First-principles data

MoRh (No. 123) by DFT-r2SCAN => volume 15 Å3/atom
Ag2FeSnS4 (Fmm2) by optB86b-vdW (remark: doubtful: it includes the strain energy of another functional's geometry) => enthalpy of formation -0.3 eV atom⁻¹; vs experimental value: Ag2FeSnS4 (I-42m): formation enthalpy = -322.1 kJ/mol (298 K, solid-state EMF)